isoferroplatinum (Pt3Fe); DFT-PBEsol (remark: not the ground state); crystallographic density Dx 18.57 g/cm³; average nearest-neighbor distance ⟨dNN⟩ 2.727 angstrom; lattice parameter along the a axis 3.856 angstrom; average distance between Fe and its 12 nearest neighbours 2.727 angstrom [measured: density 18.42 g/cm³ (isoferroplatinum, calculated from X-ray cell), a = 3.864 Å (diffraction)]
Zn2SnPbPBi2Sb (P1), 1:1 superlattice; DFT-PBEsol; crystallographic density Dx 6.979 g/cm³; average nearest-neighbor distance ⟨dNN⟩ 2.536 angstrom; lattice parameter along the a axis 6.227 angstrom; cell length b 6.264 angstrom; lattice parameter c 7.622 angstrom; average distance between Sn and its 4 nearest neighbours 2.808 angstrom
ordered AlSb0.5As0.5 (Cmmm), 1:1 superlattice; hybrid DFT (HSE06); crystallographic density Dx 3.815 g/cm³; average nearest-neighbor distance ⟨dNN⟩ 2.516 angstrom; lattice parameter along the a axis 9.970 angstrom; cell length b 10.43 angstrom; lattice parameter c 4.198 angstrom; average distance between As and its 4 nearest neighbours 2.479 angstrom
La2Y2PTeSe2 (Pm), 1 + 1 superlattice; DFT (r2SCAN); crystallographic density Dx 5.867 g/cm³; average nearest-neighbor distance ⟨dNN⟩ 2.915 angstrom; lattice parameter along the a axis 7.296 angstrom; cell length b 4.217 angstrom; lattice parameter c 7.514 angstrom; lattice parameter β (conventional cell) 109.0 °